Simulation summary

Ca2 Nb1 O6 Sn1 (space group I4/m), P = 7.5 GPa
functional: r²SCAN
lattice constant a: 5.504 Å
lattice constant c: 8.026 Å
density: 5.296 g/cm³
mean distance to the nearest neighbour: 2.091 Å
shortest distance from Nb to its first shell of neighbours: 1.973 Å
longest distance from Nb to its first shell of neighbours: 2.028 Å

F1 Na1 Nb4 O5 (space group P4/mmm), biaxially strained by +2% in the (001) plane
functional: r²SCAN
lattice constant a: 4.237 Å
lattice constant c: 8.151 Å
density: 5.602 g/cm³
mean distance to the nearest neighbour: 2.178 Å
shortest distance from F to its first shell of neighbours: 2.122 Å
longest distance from F to its first shell of neighbours: 2.122 Å

Sb4 Se3 Te3, atomically thin sheet
functional: PBE
lattice constant a: 4.186 Å
lattice constant b: 7.216 Å
mean distance to the nearest neighbour: 2.895 Å
height between the outermost atoms: 7.600 Å
shortest distance from Te to its first shell of neighbours: 2.996 Å
longest distance from Te to its first shell of neighbours: 3.148 Å

Cd1 Te2 Zn1 (space group P-4m2), [001] axis strained uniaxially by -1.6%
functional: PBE
lattice constant a: 4.538 Å
lattice constant c: 6.337 Å
density: 5.509 g/cm³
mean distance to the nearest neighbour: 2.733 Å
shortest distance from Zn to its first shell of neighbours: 2.697 Å
longest distance from Zn to its first shell of neighbours: 2.697 Å

Ca1 Cu1 O1 S1 (space group Pmmm)
functional: PBE
lattice constant a: 3.689 Å
lattice constant b: 4.069 Å
lattice constant c: 4.470 Å
density: 3.753 g/cm³
mean distance to the nearest neighbour: 2.263 Å

MnGa2Se4 (space group I-42m)
functional: PBE
lattice constant a: 5.528 Å
lattice constant c: 11.69 Å
density: 4.742 g/cm³
mean distance to the nearest neighbour: 2.474 Å

In2PI (space group P-6m2), at 2 GPa
functional: rev-vdW-DF2
lattice constant a: 4.128 Å
lattice constant c: 18.44 Å
density: 4.728 g/cm³
mean distance to the nearest neighbour: 2.788 Å
shortest distance from I to its first shell of neighbours: 3.102 Å
longest distance from I to its first shell of neighbours: 3.102 Å

Br6 P1 Rb3 (space group Fm-3m), P = 1 GPa
functional: PBE
lattice constant a: 11.42 Å
density: 3.424 g/cm³
mean distance to the nearest neighbour: 2.917 Å
mean distance from the Rb site to its first shell of neighbours: 3.867 Å

As (space group Cmce), P = 2 GPa
functional: PBE+D3(BJ)
lattice constant a: 3.737 Å
lattice constant b: 10.65 Å
lattice constant c: 4.147 Å
density: 6.030 g/cm³
mean distance to the nearest neighbour: 2.484 Å
shortest distance from As to its first shell of neighbours: 2.484 Å
measured: As (arsenolamprite, Cmce) at ambient pressure: density = 5.577 g/cm³ (X-ray density); As (orthorhombic black-phosphorus type, Cmce): a = 3.64, b = 11.09, c = 4.46 Å (X-ray diffraction, on the paper's own axes)

Sn2GeSi (space group Pmm2), -1.5% biaxial strain in the (001) plane
functional: PBEsol
lattice constant a: 4.166 Å
lattice constant b: 4.221 Å
lattice constant c: 6.168 Å
density: 5.176 g/cm³
mean distance to the nearest neighbour: 2.534 Å
shortest distance from Sn to its first shell of neighbours: 2.584 Å

PbSi2C2Sn (space group P3m1)
functional: rev-vdW-DF2
lattice constant a: 3.155 Å
lattice constant c: 11.74 Å
density: 6.665 g/cm³
mean distance to the nearest neighbour: 2.121 Å
shortest distance from Pb to its first shell of neighbours: 2.811 Å
longest distance from Pb to its first shell of neighbours: 3.155 Å

γ-InSe (space group R3m), P = 3 GPa
functional: PBE+D3(BJ)
lattice constant a: 3.949 Å
lattice constant c: 23.97 Å
density: 5.965 g/cm³
mean distance to the nearest neighbour: 2.628 Å
shortest distance from In to its first shell of neighbours: 2.627 Å
longest distance from In to its first shell of neighbours: 2.744 Å
measured: InSe (rhombohedral, R3m) at ambient pressure: a = 4 Å (X-ray diffraction), density = 5.53 g/cm³

Ba3Re2MnO9 (space group P63/mmc)
functional: PBE+U
lattice constant a: 5.927 Å
lattice constant c: 14.13 Å

Nb5 Si3 (space group I4/mcm)
functional: PBEsol
lattice constant a: 6.545 Å
lattice constant c: 11.80 Å
density: 7.209 g/cm³
mean distance to the nearest neighbour: 2.553 Å
shortest distance from Nb to its first shell of neighbours: 2.569 Å
longest distance from Nb to its first shell of neighbours: 3.220 Å
measured: a = 10.026, c = 5.072 Å (β, W5Si3 type), density = 7.16 g/cm³

CsCl-type PdIn
functional: PBE
lattice constant a: 3.306 Å
density: 10.17 g/cm³
mean distance to the nearest neighbour: 2.863 Å
shortest distance from In to its first shell of neighbours: 2.863 Å
longest distance from In to its first shell of neighbours: 2.863 Å
measured: a = 3.246 Å (CsCl type)

As2 S3 Y4 (space group P-6m2)
functional: r²SCAN
lattice constant a: 8.261 Å
lattice constant c: 3.898 Å
density: 4.337 g/cm³
mean distance to the nearest neighbour: 2.749 Å